When Al3NiY3Ge2 (P-62m) is measured, the volume is 19.31 Å³/atom (diffraction). Al$_3$NiY$_3$Ge$_2$ (P-62m, #189) was studied in r2SCAN meta-GGA, where its volume equals 19.3 Å³ per atom.

ordered Al$_{0.8}$In$_{0.2}$P$_{0.6}$Sb$_{0.4}$ (Imm2, #44) was studied in HSE06 hybrid DFT, where its calculated band gap equals 1.32 eV.

pyrochlore Lu2Ge2O7 (Fd-3m) was studied in GGA-PBEsol, where its onset of strong absorption (10 per μm) equals 4.801 eV, its reflectance at 589 nm equals 14.01 %, its refractive index at 589 nm equals 2.196, its extinction coefficient at 589 nm equals 0.000, its refractive index at 193 nm equals 2.845 and its extinction coefficient at 193 nm equals 0.650.

Within r2SCAN meta-GGA, a neutral Y-on-Sc antisite (site 2 of 2) in YSc3Al2N6 (C2/m) (36-atom cell) is found to have a mean outward shift of the defect site's first shell of neighbours of 0.083 Å and a largest shift of a host atom of 0.112 Å.

Within r2SCAN meta-GGA, Mg substituting for In in InGaZnO4 (R3m) (1 in 4) is found to have a lattice constant a of 3.282 Å, a lattice constant c of 25.76 Å, a mean distance from the doped site to its 6 nearest neighbours of 2.145 Å and a change in volume per atom of -1.734 %.

In experiments on Hf (Im-3m), a = 3.61 Å (β, bcc, above 1995 C) and the density is 12.61 g/cm³ (bcc, 2273 K). beta-Hf was studied in r2SCAN meta-GGA, where its lattice constant a equals 3.535 Å, its density equals 13.42 g/cm³, its mean distance to the nearest neighbour equals 3.061 Å and its mean distance from Hf to its 8 nearest neighbours equals 3.061 Å.

A (010) film of In5Ge (about 8 Å thick) was studied in SG4, where its density of states within about 0.2 eV of the Fermi level equals 0.473 states/eV per atom.

Within GGA-PBEsol, Al$_3$In$_4$P$_5$Sb$_2$ (Cm, #8) is found to have a bulk modulus of 64 GPa.

Within rMS-RPBEl, a sheet of NbWS3Se (remark: doubtful) is found to have a work function of 5.74 eV.

Neutral Hg on the Ba site in CuBa$_2$HgO$_4$ (P4/mmm, #123) (32 atoms/cell) was studied in r2SCAN meta-GGA, where its density of states within about 0.4 eV of the Fermi level equals 0.120 states/eV per atom.

Al$_2$LaSr$_2$Ge$_4$ (C2/m, #12) was studied in vdW-DF-cx (remark: doubtful: it includes the strain energy of another functional's geometry), where its energy of mixing from Sr3Al2Ge4 and La3Al2Ge4 in the C2/m structure equals 33.47 meV/atom.

As measured, undoped SiO2 (quartz, P3121) has a band gap of 9.0 eV (approximate). A substitutional Yb impurity at the Si site (site 1 of 2) in coesite (SiO$_2$) (C2/c, #15) (1 of 8 replaced) was studied in r2SCAN+D3(BJ)-ATM, where its calculated widest gap near the Fermi level equals 5.303 eV and its calculated gap between filled and empty levels equals 0.248 eV.